DFT results

compound	space group	case	functional	remark	theoretical energy gap [eV]	experimental value
PdF₄	I4₁md, No. 109	-	HSE06	-	2.84	-
Nb5Te4	I4/m	(001) surface, 3.6 Å film	PBEsol	-	0.00	-
AgGaSeS	I212121	-	HSE06	-	1.84	AgGaSeS (alloy, I-42d): band gap 2.33 eV (nanostructure, UV-vis absorption edge extrapolation)
hexagonal LiI	-	(101̄0) slab, 7.9 Å thin film	HSE06	-	5.44	LiI (P63mc): optical gap 6.12 eV (film, exciton spectrum)
VNbC₂	P6̄, No. 174	-	PBE	-	0.00	-
CrWB₂	Amm2, No. 38	(010) slab, 6.1 Å thin film	LDA	doubtful	0.00	-
InGaS₃	R32, No. 155	(101̄0) slab, 7.4 Å thin film	HSE06@PBE	-	2.23	bulk InGaS3 (P61): band gap 2.73 eV (imaging spectroscopic ellipsometry)
Cd2HgTe3	I-4m2	(100) surface, 9.4 Å film	HSE06@PBE	-	1.64	-